Mg6SO3Se2 (P1, No. 1), under 6 GPa by r2SCAN => cell parameter a 5.308 angstrom, lattice parameter b 5.379 angstrom, c 6.830 angstrom, calculated density 3.588 g/cm³, avg. NN distance r_NN 2.102 angstrom, minimum distance from S to its nearest neighbors 2.348 angstrom
Ta2NiAl3 (P63/mmc), at 10 GPa by r2SCAN => cell parameter a 5.001 angstrom, c 7.685 angstrom, calculated density 10.01 g/cm³, avg. NN distance r_NN 2.539 angstrom, minimum distance from Ta to its nearest neighbors 2.799 angstrom, distance from tantalum to the furthest atom in its first coordination sphere 3.070 angstrom
PdTeO3 (P21/m, No. 11), +1% (001) biaxial strain by r2SCAN+rVV10 => cell parameter a 3.921 angstrom, lattice parameter b 6.307 angstrom, c 6.330 angstrom, calculated density 6.122 g/cm³, avg. NN distance r_NN 1.929 angstrom, minimum distance from Te to its nearest neighbors 1.889 angstrom
In2AlMgSr2 (Cm, No. 8) by r2SCAN => cell parameter a 11.74 angstrom, lattice parameter b 4.953 angstrom, c 8.157 angstrom, calculated density 4.367 g/cm³, avg. NN distance r_NN 3.052 angstrom, β (conventional cell) 133.0 °
In2Ga2AsSb3 (Pmm2), +1% biaxial strain in the (100) plane by r2SCAN => cell parameter a 4.368 angstrom, lattice parameter b 4.460 angstrom, c 12.63 angstrom, calculated density 5.462 g/cm³, avg. NN distance r_NN 2.667 angstrom, minimum distance from Ga to its nearest neighbors 2.561 angstrom
AlB2-type zirconium diboride (P6/mmm, No. 191) by r2SCAN => cell parameter a 3.168 angstrom, c 3.551 angstrom, calculated density 6.073 g/cm³, avg. NN distance r_NN 2.069 angstrom, average distance between Zr and its 12 nearest neighbours 2.549 angstrom [observed: a = 3.159 Å (polycrystal, 87.2% dense, X-ray diffraction), density 6.1 g/cm³ (pore-free)]
AgCo2Sc (P4/mmm, No. 123) by r2SCAN => cell parameter a 3.852 angstrom, c 3.937 angstrom, calculated density 7.692 g/cm³, avg. NN distance r_NN 2.724 angstrom, average distance between Co and its 12 nearest neighbours 2.744 angstrom
GaZn3Mn4Ge4 (Amm2, No. 38) by r2SCAN => cell parameter a 5.434 angstrom, lattice parameter b 5.436 angstrom, c 12.09 angstrom, calculated density 7.216 g/cm³, avg. NN distance r_NN 2.518 angstrom
AlGa2N3 (I-4m2, No. 119), uniaxial strain ε = +0.8% along [110] by r2SCAN => cell parameter a 3.164 angstrom, c 13.31 angstrom, calculated density 5.193 g/cm³, avg. NN distance r_NN 1.922 angstrom, minimum distance from N to its nearest neighbors 1.896 angstrom, distance from nitrogen to the furthest atom in its first coordination sphere 1.954 angstrom
ZnMg5O6 (P-3m1, No. 164) by r2SCAN => cell parameter a 2.977 angstrom, c 14.57 angstrom, calculated density 4.200 g/cm³, avg. NN distance r_NN 2.099 angstrom, minimum distance from Zn to its nearest neighbors 2.134 angstrom, distance from zinc to the furthest atom in its first coordination sphere 2.134 angstrom
GaAl2PSb2 (Imm2) by PBEsol => cell parameter a 4.182 angstrom, lattice parameter b 12.54 angstrom, c 5.905 angstrom, calculated density 4.271 g/cm³, avg. NN distance r_NN 2.469 angstrom
YZn2Ge (P4/mmm), +0.8% biaxial strain in the (001) plane by r2SCAN => cell parameter a 4.154 angstrom, c 4.367 angstrom, calculated density 6.442 g/cm³, avg. NN distance r_NN 2.937 angstrom, minimum distance from Ge to its nearest neighbors 2.937 angstrom, distance from germanium to the furthest atom in its first coordination sphere 3.013 angstrom
ZnCd5SeS3Te2 (Cm, No. 8), -3% (010) biaxial strain by HSE06 => cell parameter a 15.39 angstrom, lattice parameter b 4.444 angstrom, c 9.932 angstrom, calculated density 5.358 g/cm³, avg. NN distance r_NN 2.524 angstrom, minimum distance from Cd to its nearest neighbors 2.516 angstrom
YSH (P63/mmc, No. 194), -1% (11-20) biaxial strain by HSE06 => cell parameter a 3.728 angstrom, c 7.316 angstrom, calculated density 4.566 g/cm³, avg. NN distance r_NN 2.371 angstrom, minimum distance from Y to its nearest neighbors 2.149 angstrom, distance from yttrium to the furthest atom in its first coordination sphere 2.167 angstrom
C6H4ClNO2 (P1, No. 1), under 1 GPa by r2SCAN+D3(BJ) => cell parameter a 3.535 angstrom, lattice parameter b 6.754 angstrom, c 6.861 angstrom, calculated density 1.834 g/cm³, avg. NN distance r_NN 1.204 angstrom, minimum distance from N to its nearest neighbors 1.328 angstrom [observed: C6H4ClNO2 (P1): a = 3.678, b = 6.937, c = 7.037 Å (single crystal, 90 K, single-crystal X-ray diffraction, on the paper's own axes)]
mercury(II) metavanadate (HgV2O6) (C2/m, No. 12) by r2SCAN (remark: doubtful) => cell parameter a 9.850 angstrom, β (conventional cell) 101.5 °
LaCa4B3O10 (Cm, No. 8), under 2.5 GPa by r2SCAN => cell parameter a 8.088 angstrom, lattice parameter b 15.92 angstrom, c 3.601 angstrom, calculated density 3.593 g/cm³, avg. NN distance r_NN 1.681 angstrom, minimum distance from Ca to its nearest neighbors 2.273 angstrom [observed: LaCa4B3O10 (Cm): a = 8.168, b = 16.081, c = 3.63 Å (X-ray diffraction, on the paper's own axes)]
YScCu2 (Fm-3m) by r2SCAN => cell parameter a 6.712 angstrom, calculated density 5.731 g/cm³, avg. NN distance r_NN 2.907 angstrom
MgCd5S2Te4 (P3m1), at 6 GPa by r2SCAN => cell parameter a 4.302 angstrom, c 21.15 angstrom, calculated density 5.685 g/cm³, avg. NN distance r_NN 2.583 angstrom
IrFe5 (C2/m, No. 12) by PBEsol => cell parameter a 9.083 angstrom, lattice parameter b 2.841 angstrom, c 5.732 angstrom, calculated density 11.14 g/cm³, avg. NN distance r_NN 2.443 angstrom, β (conventional cell) 108.2 °
Ga2InAlS4Se2 (P1, No. 1), uniaxial strain ε = +0.8% along [010] by HSE06 => cell parameter a 6.675 angstrom, lattice parameter b 6.738 angstrom, c 6.761 angstrom, calculated density 3.845 g/cm³, avg. NN distance r_NN 2.329 angstrom, minimum distance from Se to its nearest neighbors 2.320 angstrom
Pt2PdFe (P4/mmm, No. 123), uniaxial strain ε = +0.75% along [110] by r2SCAN => cell parameter a 3.900 angstrom, c 3.849 angstrom, calculated density 15.68 g/cm³, avg. NN distance r_NN 2.739 angstrom, minimum distance from Fe to its nearest neighbors 2.739 angstrom, distance from iron to the furthest atom in its first coordination sphere 2.768 angstrom
In2Ga2S5Se (C2), -4.5% uniaxial strain along [100] by HSE06 => cell parameter a 10.66 angstrom, lattice parameter b 6.594 angstrom, c 6.854 angstrom, calculated density 4.954 g/cm³, avg. NN distance r_NN 2.454 angstrom, minimum distance from In to its nearest neighbors 2.500 angstrom
magnesium nitride (Mg3N2) (R-3c, No. 167), uniaxial strain ε = +0.5% along [0001] by r2SCAN => cell parameter a 5.373 angstrom, c 14.32 angstrom, calculated density 2.808 g/cm³, avg. NN distance r_NN 2.088 angstrom, minimum distance from Mg to its nearest neighbors 2.088 angstrom, distance from magnesium to the furthest atom in its first coordination sphere 2.198 angstrom [observed: unstrained Mg3N2 (cubic, Ia-3): density 2.71 g/cm³ (298 K)]